- Zn$_{4}$Au$_{5}$Hf [#123]: SevenNet-l3i5 (machine-learned potential) C$_{11}$ 120.0 GPa, C$_{12}$ 123.7 GPa, C$_{13}$ 120.8 GPa, C$_{33}$ 130.4 GPa, C$_{44}$ 8.04 GPa
- InPd$_{4}$Mn$_{3}$ [#139], Ga$_{\mathrm{In}}$ center, 1-in-4 replacement: GGA-PBEsol substitution energy E$_{sub}$ -0.34 eV
- YGe [#141], (001) surface plane, film thickness 5.3 Å: r²SCAN+rVV10 WF 2.77 eV
- TiCr$_{2}$O$_{4}$ [#70], Cr$_{\mathrm{Ti}}$ (q = 0) center, 28-atom supercell, referenced to the pure elements: r²SCAN+rVV10 (remark: doubtful: it relaxed to a cell whose proportions differ from the given one's by over 8%) ΔE$_{f}$ 3.70 eV
- VTiC$_{2}$ [#194], (11-20) surface plane, film thickness 6.0 Å: HSE (remark: doubtful: the cells may be in different spin or electronic states, so their differences needn't come from the stated change) N(E) within ~0.2 eV of E$_{F}$ 0.406 states/eV per atom
- ordered Hg$_{0.4}$Zn$_{0.6}$S [#44], (100) surface plane, film thickness 7.8 Å: HISS+SOC calculated band-gap energy 2.96 eV
- β-zirconium monosilicide: r²SCAN cell parameter a 3.770 Å, cell length b 9.944 Å, c lattice constant 3.760 Å [measured: a = 3.764, b = 9.917, c = 3.748 Å (diffraction, on the paper's own axes)]
- Nb2Rh5Pt5 [C2/m], (100) surface, 15.6 Å film: HSE (remark: doubtful: it includes the strain energy of another functional's geometry) surface energy σ 2.38 J m-2